How well do first-principles methods describe Mg2Hg (Pnma)?

### Volume
| source | value | notes |
|---|---|---|
| r2SCAN+rVV10 | 20.53 Å³/atom | calculated |
| r²SCAN | 20.9 Å³/atom | calculated |
| LDA | 19.36 Å³/atom | calculated |
| GGA-PBEsol | 20.7 Å³/atom | calculated |
| MACE-MPA-0 (machine-learned potential) | 21.59 Å³/atom | calculated |
| GGA-PBE | 21.62 Å³/atom | calculated |
| experiment | 21.05 Å³/atom | diffraction |